TaC (space group P6₃/mmc), initial structure: NiAs type / SevenNet-0 (machine-learned potential) / volume 11.8 A^3/atom [lab value: TaC (Fm-3m): volume = 11.04 Å³/atom (diffraction)]
ordered SnSi₁.₅Ge₀.₅C₂ (space group Cm), (001) biaxial strain, ε = +3% / r2SCAN+rVV10 / energy relative to the unstrained structure 24.35 meV atom⁻¹ / average in-plane normal stress (+ tensile, − compressive) 8.548 GPa
TaNbCN (space group P6̄m2), (0001) biaxial strain, ε = -2% / PET-MAD-S 1.6 (machine-learned potential) / volume 10.9 A^3/atom
W₂Mo (space group P3̄m1) / DFT (r2SCAN) (remark: without LO-TO splitting) / highest phonon wavenumber at q = 0 (without LO–TO splitting) 232 cm⁻¹
Cd3Zn2S5 (space group R3m), +2% uniaxial strain along [11-20], other dimensions held / DFT (PBE) / mean nearest-neighbour distance 2.461 angstrom / min. Zn–1NN distance 2.357 angstrom / longest Zn bond length in the first coordination shell 2.469 angstrom
Ca₂H₂ClBr (space group P4mm) / r2SCAN+D3(BJ) / bulk modulus B0 40 GPa
ordered ZnS₀.₅Te₀.₅ (space group R3m) / PET-OMAD-S (machine-learned potential) / volume 23.5 A^3/atom
VCoSi (space group F-43m) / DFT (PBEsol) / E_form -0.60 eV atom⁻¹
InAlN2 (space group Cm) / DFT (PBEsol) / volume 12.8 A^3/atom
cubic perovskite SrTiO₃, +1.5% strain along the [111] axis, no transverse cell relaxation / DFT (PBEsol) (remark: without LO-TO splitting) / highest phonon wavenumber at q = 0 (without LO–TO splitting) 525 cm⁻¹ [lab value: unstrained SrTiO3 (cubic perovskite, Pm-3m): highest zone-centre phonon = 544 cm⁻¹ (single crystal, 300 K, infrared ellipsometry)]
Sb₄GaVO₁₀ (space group Cm), (001) biaxial strain, ε = -1.6% / DFT-LDA (remark: doubtful) / hole effective mass (harmonic mean over directions) 2.821 m_e
Ag₂Cu₃Se₄ (space group P4̄3m) / PBEsol+D3(BJ) (remark: doubtful) / N(E) within ~0.2 eV of EF 0.728 states/eV per atom
SrSnMoO₆ (space group P312) / DFT (PBE) / CBM effective mass 0.79 m_e
RhGe (space group Pnma), +2.4% uniaxial strain along [100], other dimensions held / DFT (r2SCAN) / mean nearest-neighbour distance 2.492 angstrom / min. Ge–1NN distance 2.492 angstrom / longest Ge bond length in the first coordination shell 2.920 angstrom
VSiC2 (space group P63mc), -0.75% uniaxial strain along [1-100] / vdW-DF-cx / N(E) within ~0.2 eV of EF 0.494 states/eV per atom
MgHg₂SeTe₂ (space group P3m1) / DFT-LDA / volume 30.9 A^3/atom
GaAlAsSb (space group R3m), -1% biaxial strain in the (0001) plane / HSE06@PBE / calculated direct gap Eg,dir 0.892 eV
ordered ZnS₀.₂₅Se₀.₅Te₀.₂₅ (space group Fmm2) / DFT (PBEsol) (remark: doubtful: it includes the strain energy of another functional's geometry) / E − E(I4̄ ordering) -7.367 meV atom⁻¹
LiBiSe₃ (space group R3̄c) / DFT (PBEsol) / N(E) within ~0.2 eV of EF 0.521 states/eV per atom
La₃Mn₃Sn₄ (space group Fdd2) / DFT (PBE) / E_form -0.27 eV atom⁻¹
TiIrCo2 (space group P4/mmm) / DFT-LDA / E_form -0.51 eV atom⁻¹
GeTiO₄ (space group I4₁md), cell parameters taken from GeSiO₄ / PBEsol+U / calculated Eg 1.89 eV
WAsBr, sheet / DFT (PBEsol) (remark: doubtful) / VBM depth below vacuum 5.96 eV
NiPd (space group C2/m) / DFT (PBE) / average Ni-site bond length (12 nearest neighbors) 2.647 angstrom
GeRuSe₄ (space group Cmmm), under an applied pressure of 0.5 GPa / DFT (PBE) / volume 22.4 A^3/atom
ZrWTaC3 (space group P3m1) / DFT (PBE) / N(E) within ~0.2 eV of EF 0.341 states/eV per atom
HfO2 (space group Pca21) / DFT (PBEsol) / hole effective mass (harmonic mean over directions) 1.868 m_e
ordered Ge₀.₂₅Si₀.₇₅O₂ (space group Immm) / MACE-MPA-0+D3(BJ) (machine-learned potential) / E_form -2.64 eV atom⁻¹
HfTi3Nb2N6 (space group P3m1) / CHGNet 0.3.0 (machine-learned potential) / volume 10.4 A^3/atom
WO₃ (space group Pm3̄m) / PET-OMAD-S (machine-learned potential) / volume 13.8 A^3/atom [lab value: WO3 (P21/c): volume = 13.22 Å³/atom (diffraction)]
PtPdSe4 (space group P21/c), -1% biaxial strain in the (001) plane / rev-vdW-DF2 / volume 21.9 A^3/atom
GeO (space group Cmc2₁) / HSE06@PBE / calculated direct gap Eg,dir 3.163 eV